{"compound": "BiSb3Te6", "space_group": "Pm, No. 6", "observed": "BiSb3Te6 (alloy, R-3m): band gap = 0.17 eV (FTIR absorption edge)", "method": "r2SCAN+D4", "remark": "doubtful: the gap is so narrow that the bands may be crossed or inverted", "theoretical band gap [eV]": 0.14}
{"compound": "Sc6Se2Te7", "space_group": "C2/m", "method": "rev-vdW-DF2", "theoretical band gap [eV]": 0.56}
{"compound": "CaCNSb", "space_group": "R3m, No. 160", "system": "lattice fixed to that of CaCNAs", "method": "HSEsol", "theoretical smallest direct gap [eV]": 1.082}
{"compound": "YGa2N3", "space_group": "C2/c, No. 15", "system": "lattice fixed to that of YSc2N3", "method": "mBJ", "remark": "doubtful", "hole mass (harmonic mean over directions) [m_e]": 0.890}
{"compound": "Na2Re2AsP", "space_group": "P4mm, No. 99", "method": "PET-OMat-S (machine-learned potential)", "shear modulus (Hill average) [GPa]": 26.34, "Young's modulus (Hill average) [GPa]": 68.85, "elastic constant C11 [GPa]": 118.7, "elastic constant C12 [GPa]": 55.58, "elastic constant C13 [GPa]": 38.39, "elastic constant C33 [GPa]": 65.69}
{"compound": "NbOsO4", "space_group": "Cmmm, No. 65", "system": "ε_[100] = +2%, uniaxial", "method": "MACE-MPA-0 (machine-learned potential)", "remark": "doubtful: it relaxed to a cell whose proportions differ from the given one's by over 8%", "volume [Å³/atom]": 11.7}
{"compound": "Fe3PtNi8", "space_group": "C2/m, No. 12", "method": "MACE-MPA-0 (machine-learned potential)", "volume [Å³/atom]": 11.7}
{"compound": "mercury telluride", "space_group": "P3221, No. 154", "system": "under biaxial strain of +1% in the (0001) plane", "observed": "unstrained HgTe (F-43m): volume = 33.50 Å³/atom (diffraction)", "method": "PET-OMat-S+D3(BJ) (machine-learned potential)", "volume [Å³/atom]": 30.7}